Computed values

- β-potassium silanide: r2SCAN mean atomic volume 15.8 Å³/atom; vs observed: volume 16.26 Å³/atom (diffraction)
- CsRbLi2O2 in C2/m: optB86b-vdW mean atomic volume 17.8 Å³/atom
- monoclinic titanium pyrophosphate in P21, monoclinic: r²SCAN+rVV10 mean atomic volume 12.8 Å³/atom
- monoclinic Ba2Bi2O5 in C2/c, monoclinic: r²SCAN+rVV10 mean atomic volume 19.7 Å³/atom